Simulation summary

monoclinic Bi₄LiNb₃O₁₄ in C2/c by GGA-PBEsol -> calculated largest E_g near the Fermi energy 2.719 eV, calculated HOMO-LUMO gap 2.719 eV [measured: band gap = 3.0 eV (UV-visible spectra)]
monoclinic Ga₈S₄Se₃Te in Cm by r2SCAN+D3(BJ) -> calculated largest E_g near the Fermi energy 1.623 eV, calculated HOMO-LUMO gap 1.623 eV
chalcopyrite AgGaS₂ by LDA -> calculated largest E_g near the Fermi energy 0.824 eV, calculated HOMO-LUMO gap 0.824 eV [measured: band gap = 2.75 eV (298 K)]
trigonal AsIn₂P in P3m1, neutral As vacancy (site 3 of 4), supercell size: 48 atoms by DSH (remark: doubtful) -> calculated largest E_g near the Fermi energy 0.334 eV, net spin magnetization integrated over the cell 1 Bohr magnetons
gamma-CK₂O₃, neutral K vacancy (12-fold site), supercell size: 24 atoms by PBEsol+D3 -> calculated largest E_g near the Fermi energy 4.156 eV, calculated HOMO-LUMO gap 0.000 eV
trigonal HfPtS₆Sn in P3m1, Pb dopant on a Sn site, substituted fraction x = 1/4 by HSE06+D3 -> calculated largest E_g near the Fermi energy 0.834 eV, calculated HOMO-LUMO gap 0.834 eV
trigonal Hf₂S₈TiZr in P3m1, neutral Zr on the Hf site (site 1 of 2), supercell size: 36 atoms by HSE06+D3(BJ) -> calculated largest E_g near the Fermi energy 1.243 eV, calculated HOMO-LUMO gap 1.243 eV
orthorhombic O₂PdRa in Cmcm by HSE06 -> calculated largest E_g near the Fermi energy 2.350 eV, calculated HOMO-LUMO gap 2.350 eV
LuCuO2 in P63/mmc, Sr substituting for Lu, 1 in 8 by r²SCAN -> calculated largest E_g near the Fermi energy 2.596 eV, calculated HOMO-LUMO gap 0.000 eV
Mo₂S₂SeTe, I dopant on a S site (site 1 of 2) in a sheet, substituted fraction x = 1/12 by GGA-PBEsol -> calculated largest E_g near the Fermi energy 1.270 eV, calculated HOMO-LUMO gap 0.000 eV
orthorhombic S₄SnTi in P222₁ by HSE12 -> calculated largest E_g near the Fermi energy 2.714 eV, calculated HOMO-LUMO gap 2.714 eV
Zn7Se6Te in Imm2, neutral Se vacancy (site 2 of 3), 28-atom cell by HSE06 -> calculated largest E_g near the Fermi energy 1.694 eV, calculated HOMO-LUMO gap 1.694 eV
monoclinic MgS₂Se₄Zn₅ in Cm by PBE0 -> calculated largest E_g near the Fermi energy 3.344 eV, calculated HOMO-LUMO gap 3.344 eV
KHClI in Pm, neutral H vacancy, 32-atom cell by CAM-B3LYP (remark: doubtful) -> calculated largest E_g near the Fermi energy 4.837 eV
SrCaS2O8 in P-3m1, F substituting for O (1-fold site), 1 in 24 by PBE0 (remark: doubtful) -> calculated largest E_g near the Fermi energy 3.644 eV
triclinic Hg₅Te₈Zn₃ in P1 by r2SCAN50 -> calculated largest E_g near the Fermi energy 2.656 eV, calculated HOMO-LUMO gap 2.656 eV
orthorhombic Cd₂MgTe₆Zn₃ in Pmm2 by AM05 -> calculated largest E_g near the Fermi energy 1.200 eV, calculated HOMO-LUMO gap 1.200 eV
tetragonal CuGa₂LiSe₄ in I4̄2m, Te dopant on a Se site, dopant: Te, 2.78% by DD-RSH-CAM -> calculated largest E_g near the Fermi energy 1.994 eV, calculated HOMO-LUMO gap 1.994 eV
Ga3PAsSb in Pm, Si substituting for Ga (site 6 of 6), 1 in 12 by HSE06 -> calculated largest E_g near the Fermi energy 0.419 eV, calculated HOMO-LUMO gap 0.000 eV
tetragonal GaNbO₄ in I4̄, Ge dopant on a Ga site, substituted fraction x = 1/4 by HSE06 -> calculated largest E_g near the Fermi energy 4.559 eV, calculated HOMO-LUMO gap 1.242 eV, net spin magnetization integrated over the cell 1 Bohr magnetons, largest on-site spin moment 0.286 Bohr magnetons
MgGe2I6 in P-1 by HSE12 -> calculated largest E_g near the Fermi energy 3.205 eV, calculated HOMO-LUMO gap 3.205 eV
monoclinic CaGa₄O₇ in C2/c, C dopant on an O site (site 2 of 4), dopant: C, 3.57% by HSE06 -> calculated largest E_g near the Fermi energy 3.405 eV, calculated HOMO-LUMO gap 3.405 eV, net spin magnetization integrated over the cell 2 Bohr magnetons, largest on-site spin moment 1.083 Bohr magnetons
orthorhombic O₅Sr₂Zn₃ in Immm, neutral Zn vacancy (4-fold site), supercell size: 50 atoms by HSE06 (remark: doubtful: the run may have ended in a false, metastable or unconverged electronic or spin state) -> calculated largest E_g near the Fermi energy 2.265 eV, calculated HOMO-LUMO gap 0.000 eV
monoclinic As₂Cs₂LiNa₃ in Pm by HSE06 -> calculated largest E_g near the Fermi energy 0.852 eV, calculated HOMO-LUMO gap 0.852 eV